DFT results

r2SCAN predicts that Y6Ge3Se2S (C2/m) ((001) in-plane biaxial strain of +1.5%, no out-of-plane cell relaxation) (remark: without LO-TO splitting) has a highest zone-center phonon frequency of 211 cm-1.
PBEsol gives Sc2GaAlN4 (P2/m) (remark: without LO-TO splitting) a highest zone-center phonon frequency of 669 cm-1.
HSE06 gives MnGa (P213) (remark: doubtful; without LO-TO splitting) a highest zone-center phonon frequency of 203 cm-1.
rVV10 gives β-GaSe (P6_3/mmc) (+1.5% strain along [1-100], no Poisson relaxation) (remark: without LO-TO splitting) a highest zone-center phonon frequency of 285 cm-1. Measurements on unstrained GaSe (hexagonal layered (beta), P63/mmc) find a highest zone-centre phonon of 306.4 cm⁻¹ (single crystal, Raman scattering).
HSE06 gives CdGeTeO6 (P312) (remark: without LO-TO splitting) a highest zone-center phonon frequency of 738 cm-1.
PBEsol predicts that SrCa4CdTe6 (C2/m) (remark: without LO-TO splitting) has a highest zone-center phonon frequency of 203 cm-1.
r2SCAN gives AlN (Fm-3m) (+1.2% biaxial strain in the (001) plane) (remark: without LO-TO splitting) a highest zone-center phonon frequency of 519 cm-1. Experiment gives AlN (F-43m) a highest zone-centre phonon of 646 cm⁻¹ (film, infrared spectroscopic ellipsometry).
PBEsol predicts that CaGe4O9 (C2) (under biaxial strain of -0.5% in the (010) plane) (remark: without LO-TO splitting) has a highest zone-center phonon frequency of 869 cm-1.
r2SCAN gives Pb2SSe (C2/m) (under biaxial strain of -1% in the (001) plane) (remark: without LO-TO splitting) a highest zone-center phonon frequency of 208 cm-1.
HSE06 predicts that CaSnN2 (I-42d) (remark: without LO-TO splitting) has a highest zone-center phonon frequency of 686 cm-1.
PET-OMAD-S (machine-learned potential) gives W2Ru5Cu (Amm2) (remark: without LO-TO splitting) a highest zone-center phonon frequency of 271 cm-1.
PET-OMat-S (machine-learned potential) gives Sc2ZrAl6 (P6/mmm) (remark: without LO-TO splitting) a highest zone-center phonon frequency of 395 cm-1.